Simulation summary

BiAsSe₃ (space group R3m, rhombohedral) by r2SCAN+rVV10 → atomic volume 26.0 Å³/atom
Na₃TeF (space group Pm-3m, cubic) by r2SCAN meta-GGA → atomic volume 20.3 Å³/atom
NbMoIr5Pt (space group Amm2) by DFT-LDA → atomic volume 14.3 Å³/atom
In₂Ge₃Se₂Cl₂ (space group P-3m1, trigonal) by r2SCAN+rVV10 → atomic volume 26.7 Å³/atom
SrZnF₄ (space group I4₁/a, tetragonal) by r2SCAN meta-GGA → atomic volume 14.4 Å³/atom [experiment: volume 14.42 Å³/atom (diffraction)]
Ca₂IrH₆ (space group Fm-3m, cubic) by HSE06 hybrid DFT → atomic volume 10.5 Å³/atom
Y2Mo3Sn4 (space group P21/c) by r2SCAN meta-GGA → atomic volume 21.2 Å³/atom
ordered CsHg₂.₅Cd₀.₅ (space group Cmcm, orthorhombic) by r2SCAN+rVV10 → atomic volume 38.7 Å³/atom
Gd₂SnS₄ (space group I-42d, tetragonal) by r2SCAN+rVV10 → atomic volume 21.7 Å³/atom
TiNbC (space group R3m) by r2SCAN meta-GGA → atomic volume 13.7 Å³/atom
In₂Te₃ (space group Cc, monoclinic) by r2SCAN+rVV10 → atomic volume 36.1 Å³/atom [experiment: In2Te3 (F-43m): volume 35.18 Å³/atom (diffraction)]
RbKSn2O3 (space group R-3m) by HSE06 hybrid DFT → atomic volume 22.6 Å³/atom